crystal, space group, functional, magnetic moment per atom [μB per atom], expt.
rocksalt zirconium nitride, "Fm-3m, cubic", PBEsol, 0.00, -
Cd(OH)F (cadmium hydroxyfluoride), "Pnma, orthorhombic", r2SCAN+rVV10, 0.00, -
Li13Zn11N12, "P1, triclinic", PBEsol, 0.00, -
half-Heusler ZrNiSn, F-43m, r²SCAN, 0.00, -
Pt7Ag5B2, "P31m, trigonal", r²SCAN, 0.00, -
Zn4BeS5, "I-4m2, tetragonal", r²SCAN, 0.00, -
Fe3Ge, Fm-3m, r²SCAN, 1.79, saturation moment per atom = 1.323 μB (saturation magnetisation)
NbMo2O3, "P4/mmm, tetragonal", PBEsol, 0.00, -
Pt2Hf5N4, "R-3m, rhombohedral", r²SCAN, 0.00, -
Pb16PdZr3Ti12O48, "Pm, monoclinic", r2SCANh, 0.00, -
CaTa2O6, Pmc21, r²SCAN, 0.00, -
NbCoNi14Cu14H16, P4, r²SCAN, 0.00, -
Mg2In3As3Te2, "Imm2, orthorhombic", r2SCAN+rVV10, 0.00, -
Hg3Ti6N4, "P63/mmc, hexagonal", r²SCAN, 0.00, -
MnIn16Ga18SiAs36, "Pm, monoclinic", r2SCAN+rVV10, 0.00, -
Y2Hf4Ga3N3, "Cmcm, orthorhombic", r²SCAN, 0.00, -